{"compound": "K2ZnPb", "space_group": "Cmcm, #63", "method": "r2SCAN+rVV10", "net spin moment [Bohr magnetons per atom]": 0.00}
{"compound": "Ru2IrSb3S3", "space_group": "Pc, #7", "method": "PBE", "E_form [eV per atom]": -0.42}
{"compound": "β-cobalt sulfate", "method": "r2SCAN+U", "maximum magnetic moment on an individual atom [μB]": 2.61, "saturation magnetic polarisation Js [T]": 0.00, "energy of the lowest non-ferromagnetic order relative to the ferromagnetic state [meV per magnetic atom]": -6, "lab value": "ordered moment 3.84 μB (β, for Co, 4.2 K, neutron diffraction)"}
{"compound": "TlHg2Br5", "space_group": "P21/m", "method": "r2SCAN+rVV10", "E_form [eV per atom]": -0.63}
{"compound": "perovskite thallium manganese fluoride", "method": "r2SCAN+U fit to orders, Monte Carlo", "T_N (fit to magnetic configurations) [K]": 67, "lab value": "Néel temperature 76 K (cubic perovskite, magnetostriction temperature dependence)"}
{"compound": "Cs2NaBi", "space_group": "Fm-3m, #225", "method": "r2SCAN+rVV10", "ρ_calc [g/cm^3]": 4.32, "formation energy ΔEcp relative to the most competing phases [meV per atom]": 252, "cohesive energy Ec [eV per atom]": 1.59, "DOS at EF [per eV per atom]": 0.08}
{"compound": "stannous chloride (SnCl2)", "space_group": "I-4, #82", "method": "r2SCAN+rVV10", "atomic volume [A^3/atom]": 36.2, "lab value": "SnCl2 (Pnma): volume 26.49 Å³/atom (diffraction)"}
{"compound": "Ca2CuOsO6", "space_group": "P21/c, #14", "method": "r²SCAN", "atomic volume [A^3/atom]": 11.4}